Calculations on Sc3BN4 (space group #166) with TPSS (remark: doubtful: the gap is so narrow that the bands may be crossed or inverted) yield a computed smallest direct gap of 1.386 eV.

With GW (G0W0@PBE), we obtain for cubic rubidium zinc fluoride a computed smallest direct gap of 8.600 eV.

Calculations on silver indium sulfide (space group #166) with DFT-r2SCAN yield a computed smallest direct gap of 0.415 eV. Measurements on AgInS2 (chalcopyrite, I-42d) find a band gap of 1.9 eV.

Calculations on CaSe2 (space group I4/mmm) (+1% uniaxial strain along [001]) with PBE+D3(BJ) (remark: doubtful: the gap is so narrow that the bands may be crossed or inverted) yield a computed smallest direct gap of 0.407 eV.

With rev-vdW-DF2, we obtain for GeO2 (space group P6422) a computed smallest direct gap of 2.927 eV. In experiments on GeO2 (rutile, P42/mnm), the optical gap is 5.35 eV (direct-allowed transition).

With HSE06@PBE, we obtain for anatase-type zirconia (space group #141) (+1% uniaxial strain along [001]) a computed smallest direct gap of 6.167 eV. Measurements on unstrained ZrO2 (monoclinic, P21/c) find a smallest direct gap of 5.3 eV (electron energy loss spectroscopy).

Calculations on CaCdF4 (space group #123) (+1.6% biaxial strain in the (100) plane, other dimensions held) with DFT-HSE06 yield a computed smallest direct gap of 6.229 eV.

With HSE06@PBE, we obtain for MgZn3O4 (space group #121) a computed smallest direct gap of 3.117 eV. Experimentally, Mg0.25Zn0.75O (alloy, wurtzite, P63mc) has a band gap of 3.8 eV (film, 300 K, optical absorption).

Calculations on LaLuS2Cl2 (space group #160) (at 6 GPa) with DFT-PBEsol yield a computed smallest direct gap of 2.836 eV.

Calculations on GeSnO3 (space group #38) (at 5 GPa) with HSEsol yield a computed smallest direct gap of 4.274 eV.

Calculations on SiGeC2 (space group #187) (-0.75% biaxial strain in the (10-10) plane) with DFT-HSE06 yield a computed smallest direct gap of 2.140 eV.

Calculations on Tl3SbTe3 (space group R3m) with DFT-PBE yield a computed smallest direct gap of 0.248 eV.

With vdW-DF-cx, we obtain for KBiO2 (space group #99) a computed smallest direct gap of 1.187 eV.

With PBE0@PBE, we obtain for Sr2HfSnO6 (space group #87) (-1% uniaxial strain along [110]) a computed smallest direct gap of 6.393 eV.

Calculations on marcasite-type ruthenium diantimonide (space group #58) with DFT-HSE06 yield a computed smallest direct gap of 0.960 eV. In the lab, it shows a smallest direct gap of 0.79 eV (orthorhombic marcasite-type, single crystal, along c, infrared reflectivity).

Calculations on Mg2Zn3O5 (space group Imm2) with mBJ yield a computed smallest direct gap of 3.210 eV. Experimentally, Zn0.6Mg0.4O (alloy, wurtzite, P63mc) has an optical gap of 4.35 eV (film, 298 K, direct-gap plot, excitonic edge, barrier layer, optical transmittance).

Calculations on wurtzite cadmium selenide (space group #186) with HSE06+D3(BJ) yield a computed smallest direct gap of 1.644 eV. Measurements on it find a band gap of 1.74 eV (300 K).

Calculations on rhombohedral barium titanate (space group #160) (+3% shear strain between [0001] and [11-20]) with PBEsol0 yield a computed smallest direct gap of 5.109 eV. As measured, unstrained BaTiO3 (P4mm) has a smallest direct gap of 3.05 eV (298 K, optical absorption).

With DFT (LDA), we obtain for SnGeSeTe (space group #160) (-0.5% biaxial strain in the (11-20) plane) a computed smallest direct gap of 0.363 eV.

Calculations on Zn4Sn2SiGeN8 (space group #1) (-2% biaxial strain in the (001) plane) with DFT-r2SCAN yield a computed smallest direct gap of 1.637 eV.

With DFT-PBE, we obtain for Al2AsSb (space group #156) (-1% biaxial strain in the (0001) plane) a computed smallest direct gap of 0.392 eV.

Calculations on CdZnSc4O8 (space group #216) (at 20 GPa) with PBEsol0 yield a computed smallest direct gap of 5.787 eV.

Calculations on Ga5P2As3 (space group I-4m2) (+0.5% uniaxial strain along [100]) with DFT-PBE yield a computed smallest direct gap of 0.624 eV. In the lab, unstrained GaAs0.6P0.4 (alloy, F-43m) shows a band gap of 1.91 eV (300 K).

With DFT-PBEsol, we obtain for Ca3Ga2N4 (space group #15) a computed smallest direct gap of 1.865 eV.